First-principles data

- GeIrTi (space group #62), neutral v_Ge defect, supercell size: 24 atoms, reference: pure elements: r2SCAN+SOC (remark: doubtful: it includes the strain energy of another functional's geometry) formation enthalpy 2.18 eV
- BiP2Sr4 (space group #122): PBEsol mean density of states in a window of roughly ±0.4 eV centred on E_F 0.726 states/eV per atom, polycrystalline shear modulus in the Voigt-Reuss-Hill approximation 14.86 GPa, aggregate Young's modulus Y (VRH) 39.20 GPa, elastic modulus C11 67.02 GPa, elastic modulus C12 21.59 GPa, elastic modulus C13 15.15 GPa
- Cd2Se5Zn3 (11-20) surface (space group #160), 8.2 Å thick layer: WC conduction band minimum below the vacuum level 4.05 eV
- Ba2HfO6Sc (space group #225), neutral O_i defect, supercell size: 30 atoms, reference: pure elements: r2SCAN formation enthalpy 0.89 eV
- BrI2PZn3 (space group #6), Se_P defect, on 1 of 4 sublattice sites: r2SCAN cell parameter a 6.866 Å, lattice constant b 4.135 Å, lattice constant c 7.203 Å, mean dopant-site bond length (CN = 4) 2.482 Å, ΔV/V (per-atom volumes) 2.286 %
- Sr2YSbO6 (space group R-3), (11-20) surface, 5.9 Å film: vdW-DF2 (remark: doubtful: it includes the strain energy of another functional's geometry) γ_surf 1.17 J m⁻²
- tungsten diboride (WB2) (space group #166), (11-20) surface, 11.7 Å thick layer: PBEsol computed band gap 0.00 eV; vs observed: bulk WB2 (P63/mmc): band gap = 0 eV (metallic, no gap)
- AuCa2Pd (space group #65): r2SCAN bulk elastic modulus 57 GPa
- M-type yttrium tantalate, Ru_Ta defect, on 1 of 4 sublattice sites: PBEsol substitution energy E_sub 7.97 eV
- Cd2SSe3Te2Zn4 (space group #8): PET-OMat-S (machine-learned potential) isotropic aggregate V_S 2.013 km s⁻¹, Debye temperature from elastic constants 223.4 K
- C2GaNb4P (space group #187), neutral Nb_i defect, calculated in a cell of 32 atoms: r2SCAN+rVV10+SOC mean density of states in a window of roughly ±0.4 eV centred on E_F 0.334 states/eV per atom
- Al5NiRu4 (101) surface (space group #123), 11.7 Å thick layer: BEEF-vdW mean density of states in a window of roughly ±0.2 eV centred on E_F 0.714 states/eV per atom
- InGa3Al4Se8 (space group P3m1), Pb substituting for Ga (site 3 of 3), 1 in 9: DD-RSH-CAM maximum atom-resolved spin moment 0.148 Bohr magnetons
- Zn4S2SeTe (space group Pmm2), neutral Se-on-Te antisite, 32-atom cell, from the pure elements: r2SCAN formation enthalpy -0.76 eV
- Al2MgTe4 (space group #5): HSE06 computed band gap 3.00 eV
- AlB2-type TaB2 (space group P6/mmm), (10-11) surface, 12.4 Å film: PBEsol γ_surf 1.87 J m⁻²
- Li2Te3U (space group #12): HSE06 maximum atom-resolved spin moment 2.109 Bohr magnetons
- double perovskite GeLa2MgO6, Ga_Ge defect, on 1 of 7 sublattice sites: r2SCAN cell parameter a 5.533 Å, lattice constant c 13.34 Å, mean dopant-site bond length (CN = 6) 1.964 Å, ΔV/V (per-atom volumes) 0.475 %
- HfSe3TeZr (space group #12): HSE06+D3 cell parameter a 13.10 Å, lattice constant b 7.615 Å, lattice constant c 9.139 Å, density 6.415 g/cm3, average nearest-neighbor distance ⟨d_NN⟩ 2.701 Å, conventional unit cell angle β 133.9 degrees
- F6KPdRb2 (space group #87), neutral v_Rb defect, supercell size: 30 atoms, reference: pure elements: PET-MAD-S 1.6 (machine-learned potential) formation enthalpy 3.58 eV
- LaCr4Cu3O12 (space group Im-3), B substituting for O, 1 in 24: r2SCAN (remark: doubtful: a label or description may not fit the structure that was computed) mean dopant-site bond length (CN = 3) 1.866 Å
- MnN3Sr3 (0001) surface (space group #176), 5.2 Å thick layer: r2SCAN γ_surf 0.69 J m⁻²
- HfSn6V6 (10-11) surface (space group #191), 4.1 Å thick layer: r2SCAN+rVV10+SOC mean density of states in a window of roughly ±0.2 eV centred on E_F 0.858 states/eV per atom
- C4SiTaTi2 (11-20) surface (space group #156), 6.5 Å thick layer: AM05 vacuum work function 3.24 eV
- Ti2N (space group P-31m), (10-11) surface, 12.9 Å film: LDA (remark: doubtful: it includes the strain energy of another functional's geometry) γ_surf 2.64 J m⁻²
- AsGeSbSr2 (space group #2): PET-OMat-S (machine-learned potential) lowest zone-center optical phonon frequency (negative if imaginary) 36.73 cm⁻¹
- Mo2RhV3 (space group #123), neutral Va_Mo defect, calculated in a cell of 24 atoms: r2SCAN mean outward relaxation of the nearest neighbours around the defect -0.031 Å, largest displacement magnitude among host-lattice atoms 0.069 Å
- BaBiFS2 (100) surface (space group #129), 8.4 Å thick layer: HISS+SOC computed min. direct gap 1.854 eV
- MoTe4W (space group #31): rev-vdW-DF2 mean density of states in a window of roughly ±0.4 eV centred on E_F 0.318 states/eV per atom
- dicobalt nitride (Co2N) (space group #162), (11-20) surface, 9.3 Å thick layer: PBEsol average nearest-neighbor distance ⟨d_NN⟩ 1.833 Å, distance between the top and bottom atomic planes of the slab 8.018 Å, shortest interatomic contact 1.776 Å
- Al2Cu9Sr3 (space group #12), Fe_Cu defect (4-fold site), on 1 of 18 sublattice sites: PBEsol (remark: doubtful) total magnetization of the cell 1.753 Bohr magnetons
- Ni5V3 (space group #55), neutral vanadium antisite on the Ni site (site 3 of 3), calculated in a cell of 32 atoms: HSE06 mean density of states in a window of roughly ±0.4 eV centred on E_F 0.662 states/eV per atom